tetragonal AsCdLaO in P4/nmm, #129, lattice fixed to that of LaZnAsO / rMGGAC / calculated smallest direct gap: 2.048 eV
monoclinic AsBa4BiPb2Sb2 in Pm, #6, lattice fixed to that of Ba4Hg2BiAsSb2 / r²SCAN / density of states within about 0.2 eV of the Fermi level: 0.149 states/eV per atom
hexagonal LaO3Sc in P-6m2, #187 / r²SCAN / mean electron effective mass: 0.56 m_e
Bi3AsS6 in R3m / GW (G0W0@HSE06) / calculated smallest direct gap: 0.849 eV
tetragonal B2CS in I-42d, #122 / MACE-MPA-0 (machine-learned potential) / lowest optical phonon at the zone centre (negative if imaginary): 313.9 cm⁻¹
rhombohedral F6IrRb in R-3m, #166 / WC / net magnetic moment: 0.2 μB/atom
body-centered cubic W, uniaxially strained by +1.5% along [110] / OFR2 / density of states within about 0.2 eV of the Fermi level: 0.443 states/eV per atom / mean Fermi velocity: 8.142 10⁵ m/s / Drude plasma energy (mean over directions): 7.530 eV / resistivity times mean free path, ρλ (mean over directions): 8.462 10⁻¹⁶ Ω m² / energy relative to the unstrained cell: 3.940 meV/atom / uniaxial stress, positive in tension: 5.470 GPa; vs expt.: W (Im-3m): product of resistivity and mean free path = 10.1 10⁻¹⁶ Ω m² (film, by Fuchs' model, Fuchs-Sondheimer fit of resistivity against thickness); unstrained W (Im-3m): plasma energy = 7 eV (infrared surface-wave interferometry)
monoclinic AlGaIn2P2Sb2 in Pm, #6 / rev-vdW-DF2 / energy of mixing from InGaPSb and InAlPSb in the Pm structure: 1.054 meV/atom
rhombohedral Co4P4S3Se in R3, #146, +2.4% biaxial strain parallel to (10-10), zero out-of-plane strain / r²SCAN / static dielectric constant: 22
BeZnTe2 in P-4m2, +0.8% uniaxial strain along [110] / GGA-PBEsol / volume: 25 Å³/atom
rhombohedral Ga3O7P in R3m, #160 / r²SCAN (remark: without LO-TO splitting) / highest zone-center phonon frequency: 1137 cm-1
W2O3 in R-3c / MS2 / density of states within about 0.4 eV of the Fermi level: 0.110 states/eV per atom
tetragonal HfTi2Zn in P4/mmm, #123 / PET-MAD-S 1.6 (machine-learned potential) / bulk modulus: 104 GPa
trigonal CNb2 in P-3m1, #164 / WC / density of states within about 0.2 eV of the Fermi level: 0.471 states/eV per atom / mean Fermi velocity: 2.922 10⁵ m/s
tetragonal AlCu2Ni in I-4m2, #119 / EAM (force field) / shear modulus (Hill average): 21.95 GPa / Young's modulus (Hill average): 60.02 GPa / elastic constant C11: 90.29 GPa / elastic constant C12: 56.77 GPa / elastic constant C13: 78.42 GPa / elastic constant C33: 100.9 GPa
rhombohedral Cd2Hg2Se5Zn in R3m, #160, +1.2% isotropic strain within the (10-10) plane / r²SCAN (remark: doubtful: the gap is so narrow that the bands may be crossed or inverted) / calculated band gap: 0.1 eV